Compound  Space group  Case  Method  Remark  Result  experiment
scheelite zirconium germanate  -  biaxial ε_∥ = -0.5%, (001) plane  r2SCAN meta-GGA  -  strain energy per atom 0.904 meV/atom; average in-plane stress (tensile positive) -2.406 GPa  -
KIBr2  P6_3/mmc, no. 194  -  WC  without LO-TO splitting  highest Γ-point phonon frequency 209 1/cm  -
BaSr2Lu2O6  I4/mmm, no. 139  -  r²SCAN+D3(BJ)-ATM  -  theoretical direct gap E_g,dir 2.915 eV  -
Sc3Ag3CrSe8  R-3m, no. 166  -  HSE06 hybrid DFT  -  electronic density of states near the Fermi level (within about 0.4 eV) 0.333 states/eV per atom; spin polarisation in the vicinity of the Fermi level 9.99 %; largest local spin magnetic moment μ_spin 3.150 μB  -
Pt3Ni5Ge3Si5  Cm  at 6 GPa  HSE06 hybrid DFT  -  electronic density of states near the Fermi level (within about 0.4 eV) 0.221 states/eV per atom  -
Sc4CuAuAg6  I4mm, no. 107  -  r2SCAN meta-GGA  -  lattice parameter a 4.960 Å; c lattice constant 17.65 Å; calculated density 8.317 g/cm^3; mean nearest-neighbor separation 2.851 Å  -
C9H5N  P-1  -  rVV10  -  hole eff. mass (directional harmonic avg.) 2.870 m₀  -
titanium monoselenide  Pnma, no. 62  biaxial ε_∥ = -1.2%, (001) plane  SevenNet-0 (machine-learned potential)  -  V/N 17.4 Å³ per atom  unstrained TiSe (Pnma): volume 17.56 Å³/atom (diffraction)